First-principles data

- ordered WS1.5Se0.5 (No. 11), sheet, 1 layer: PET-MAD-S 1.6+D3(BJ) (machine-learned potential) cleavage energy E_cl 0.46 J/m^2
- KFeCl3 (No. 62): DFT-PBEsol a 8.584 angstrom, lattice constant b 3.661 angstrom, cell parameter along the c axis 14.19 angstrom, D_calc 2.998 g/cm^3, mean NN distance 2.549 angstrom, shortest interatomic distance 2.359 angstrom; vs lab value: a = 8.715, b = 3.845, c = 14.15 Å (diffraction, on the paper's own axes)
- CaCu2O3 (No. 59), lithium substituting for copper, 1 in 8: DFT-PBE average DOS within approximately ±0.4 eV of the Fermi level 0.273 states/eV per atom
- willemite-II silicon nitride, neutral lithium at an interstitial site, 28-atom cell: r2SCAN+rVV10 (remark: doubtful) total spin magnetic moment of the cell 0.034 μB, largest local magnetic moment (spin contribution) 0.002 μB
- Sc2GaN3 (I4/mmm), (001) surface, 19.7 Å film: DFT-PBEsol mean NN distance 2.129 angstrom, distance between the top and bottom atomic planes of the slab 17.38 angstrom, shortest interatomic distance 2.087 angstrom
- CaF2-type cobalt disilicide, neutral silicon-site vacancy, 24-atom cell: PW91 average DOS within approximately ±0.4 eV of the Fermi level 0.437 states/eV per atom
- ordered In0.4Ga0.2Al0.4P (11-20) surface (No. 160), 4.0 Å film: DFT-PBEsol calculated band-gap energy 1.94 eV
- rock-salt tin(II) telluride, neutral tin-on-tellurium antisite defect, 32-atom cell, Sn-rich: MACE-MPA-0 (machine-learned potential) energy of formation 0.55 eV
- ordered MoTaS3.5Se0.5 (No. 156), neutral molybdenum-site vacancy (site 2 of 2), 36-atom cell: PBE+D3(BJ) average outward movement of the atoms coordinating the defect site 0.028 angstrom, maximum host-atom displacement Δr_max 0.316 angstrom
- Ni3Sb (Pmmn), (100) surface, 8.6 Å film: vdW-DF2 (remark: doubtful: it includes the strain energy of another functional's geometry) surface formation energy 0.76 J/m^2
- ordered Cs0.5Rb0.5Cl0.5I0.5 (No. 99), neutral rubidium-site vacancy, 32-atom cell, from the pure elements: PET-OMat-S (machine-learned potential) energy of formation 2.56 eV
- ZnSn3Te4 (Pm-3m): PET-MAD-S 1.6 (machine-learned potential) Hill-averaged shear modulus G_H 23.36 GPa, E_Hill 58.92 GPa, maximum phonon frequency at Γ (simulation cell) 81.62 1/cm, isotropic Poisson ratio (VRH) 0.261, polycrystalline longitudinal sound velocity 3.363 km s⁻¹, polycrystalline shear wave velocity 1.912 km s⁻¹
- ordered W0.5Mo0.5O2 (No. 8): r2SCAN+D3(BJ) lowest zone-centre optic mode frequency (negative when imaginary) 198.8 1/cm
- EuO (Fm-3m), (110) surface, 8.8 Å film: DFT (r2SCAN) work function Φ 2.48 eV; vs lab value: EuO (Fm-3m): work function = 2 eV
- BaNCSCl (010) surface (No. 11), 4.6 Å film: HSE06@PBE calculated direct band gap 5.372 eV
- ordered Sn0.5Si0.5O2 (No. 65), indium substituting for tin, 1 in 4: DFT (r2SCAN) energy of substitution 2.10 eV